Simulation summary

YAl3O6 [R3], +1.5% uniaxial strain along [0001] | r2SCAN | lattice parameter a 5.009 Å | length of lattice vector c 13.39 Å | calculated density 4.554 g/cm³ | mean distance to the closest neighbouring atom 1.906 Å | shortest Al–neighbor distance in the first coordination shell 1.853 Å | longest center-to-vertex distance in the Al coordination polyhedron 1.993 Å
O<sub>8</sub>P<sub>2</sub>SrZr [#12] | r2SCAN | lattice parameter a 8.327 Å | lattice constant b 5.339 Å | length of lattice vector c 7.553 Å | calculated density 3.651 g/cm³ | mean distance to the closest neighbouring atom 1.661 Å | cell angle beta (conventional cell) 92.30 deg
TaTiW<sub>4</sub> [#65] | r2SCAN | lattice parameter a 4.486 Å | lattice constant b 9.649 Å | length of lattice vector c 4.492 Å | calculated density 16.46 g/cm³ | mean distance to the closest neighbouring atom 2.727 Å
GeLa<sub>2</sub>MoO<sub>8</sub> [#82] | r2SCAN | lattice parameter a 5.292 Å | length of lattice vector c 11.70 Å | calculated density 5.821 g/cm³ | mean distance to the closest neighbouring atom 1.899 Å | shortest Ge–neighbor distance in the first coordination shell 1.782 Å | longest center-to-vertex distance in the Ge coordination polyhedron 1.782 Å
ordered Mg<sub>0.4</sub>Cd<sub>0.6</sub>Se<sub>0.6</sub>Te<sub>0.4</sub> [#160], -1.2% uniaxial strain along [0001] | HSE06 | lattice parameter a 4.438 Å | length of lattice vector c 53.38 Å | calculated density 4.804 g/cm³ | mean distance to the closest neighbouring atom 2.655 Å | shortest Te–neighbor distance in the first coordination shell 2.748 Å | longest center-to-vertex distance in the Te coordination polyhedron 2.820 Å
KNO<sub>2</sub> [#8] | r2SCAN | lattice parameter a 7.427 Å | lattice constant b 5.808 Å | length of lattice vector c 4.028 Å | calculated density 1.929 g/cm³ | mean distance to the closest neighbouring atom 1.641 Å | cell angle beta (conventional cell) 122.5 deg [experiment: density = 1.915 g/cm³ (monoclinic)]
In<sub>3</sub>Rh<sub>2</sub> [#164], at 8 GPa | r2SCAN | lattice parameter a 4.402 Å | length of lattice vector c 5.409 Å | calculated density 10.07 g/cm³ | mean distance to the closest neighbouring atom 2.672 Å | shortest Rh–neighbor distance in the first coordination shell 2.670 Å | longest center-to-vertex distance in the Rh coordination polyhedron 3.021 Å
ordered BeSe<sub>0.25</sub>Te<sub>0.75</sub> [#115], at 4 GPa | r2SCAN | lattice parameter a 3.853 Å | length of lattice vector c 10.84 Å | calculated density 5.135 g/cm³ | mean distance to the closest neighbouring atom 2.340 Å | shortest Te–neighbor distance in the first coordination shell 2.385 Å | longest center-to-vertex distance in the Te coordination polyhedron 2.391 Å
CeFeGe3 [I4mm], +1% uniaxial strain along [001] | r2SCAN | lattice parameter a 4.251 Å | length of lattice vector c 9.987 Å | calculated density 7.615 g/cm³ | mean distance to the closest neighbouring atom 2.433 Å | shortest Ge–neighbor distance in the first coordination shell 2.248 Å | longest center-to-vertex distance in the Ge coordination polyhedron 2.311 Å [experiment: unstrained CeFeGe3 (I4mm): a = 4.337 Å (single crystal, 300 K, single-crystal X-ray diffraction)]
Al<sub>4</sub>As<sub>4</sub>CdS [#160], +1% biaxial strain in the (10-10) plane | PBEsol | lattice parameter a 4.012 Å | length of lattice vector c 49.97 Å | calculated density 3.916 g/cm³ | mean distance to the closest neighbouring atom 2.435 Å | shortest Cd–neighbor distance in the first coordination shell 2.563 Å | longest center-to-vertex distance in the Cd coordination polyhedron 2.584 Å
LiHgBiF6 [P3] | r2SCAN | lattice parameter a 5.789 Å | length of lattice vector c 3.792 Å | calculated density 8.007 g/cm³ | mean distance to the closest neighbouring atom 2.173 Å | shortest F–neighbor distance in the first coordination shell 2.092 Å | longest center-to-vertex distance in the F coordination polyhedron 2.477 Å
CdKO<sub>2</sub>Rb [#107] | r2SCAN | lattice parameter a 3.998 Å | length of lattice vector c 14.30 Å | calculated density 3.908 g/cm³ | mean distance to the closest neighbouring atom 2.270 Å